Simulation summary

PBE predicts that orthorhombic BaLaAuSi3 (space group No. 38) has a N(E) within ~0.4 eV of EF of 0.488 states/eV per atom. PBE predicts that trigonal InGaPAs (space group No. 156) (under 4 GPa) (remark: doubtful: the gap is so narrow that the bands may be crossed or inverted) has a calculated band-gap energy of 0.1 eV. PBEsol predicts that wurtzite zinc(II) sulfide (space group No. 186) ((0001)-plane biaxial strain: -0.8%) has a cell parameter a of 3.753 Å, a unit-cell parameter c of 6.244 Å, a mass per unit volume of 4.249 g cm⁻³, an average nearest-neighbor distance ⟨dNN⟩ of 2.311 Å, a shortest S–neighbor distance in the first coordination shell of 2.311 Å and a d_max from S to its first coordination shell of 2.320 Å. As measured, unstrained ZnS (hexagonal, P63mc) has a = 3.822, c = 6.259 Å. As measured, unstrained ZnS (wurtzite 2H, P63mc) has a density of 4.09 g/cm³ (X-ray density). GFN1-xTB (tight binding) predicts that hcp Rh (space group P63/mmc) (+0.8% uniaxial strain along [11-20]) has a strain energy Es of 0.396 meV per atom and an axial stress under uniaxial loading (tensile positive) of 1.248 GPa. LDA gives V6AlAs (space group Pm-3) a N(E) within ~0.2 eV of EF of 1.504 states/eV per atom. rVV10 predicts that orthorhombic boron nitride (space group No. 42) has an effective mass of electrons of 0.48 mₑ. MACE-MPA-0 (machine-learned potential) predicts that orthorhombic HfTi3Se5O3 (space group No. 25) (under 6 GPa) has a volume of 18 Å³/atom. PBEsol0 predicts that Sc2Br3I3 (space group P-6) has a calculated smallest valence-to-conduction band gap at the same k-point of 3.201 eV. PBEsol gives Zn3SeTe2 (space group I4/mmm) a volume of 21 Å³/atom. r2SCAN predicts that tetragonal diplatinum silicide (space group No. 139) has an enthalpy of formation of -0.8 eV/atom. Measurements on Pt2Si (I4/mmm) find a formation enthalpy of -190 kJ/mol (298.15 K, calorimetry). MACE-MPA-0 (machine-learned potential) predicts that monoclinic GeSi2O6 (space group No. 5) (uniaxial strain ε = +1.6% along [001]) has a volume of 14 Å³/atom. PBEsol predicts that CaZn2BiSb (space group Pmmm) has a calculated band-gap energy of 0.0 eV. PBE predicts that trigonal Ga2Al4PAs5 (space group No. 156) has an enthalpy of formation of -0.5 eV/atom. LDA gives TiNbN2 (space group I41/amd) (remark: doubtful: it includes the strain energy of another functional's geometry) an enthalpy of formation of -1.8 eV/atom. PET-OMat-S (machine-learned potential) predicts that monoclinic Cs4PdNiBi4 (space group No. 12) has an arithmetic mean of the Voigt and Reuss shear moduli of 4.85 GPa, a Young's modulus (Voigt–Reuss–Hill average) of 12.77 GPa, a Poisson's ratio (Hill) of 0.316, a longitudinal acoustic velocity (polycrystalline average) of 1.734 km s⁻¹, a transverse acoustic velocity vT in polycrystalline form of 0.900 km s⁻¹ and an elastic Debye temperature θD of 85.94 K. PBEsol predicts that Ti3C2Ge (space group P63/mmc) has a cell parameter a of 3.066 Å, a unit-cell parameter c of 17.72 Å, a mass per unit volume of 5.529 g cm⁻³, an average nearest-neighbor distance ⟨dNN⟩ of 2.202 Å, a shortest Ti–neighbor distance in the first coordination shell of 2.076 Å and a d_max from Ti to its first coordination shell of 2.178 Å. When it is measured, a = 3.09, c = 17.76 Å and the density is 5.55 g/cm³ (theoretical density from lattice parameters).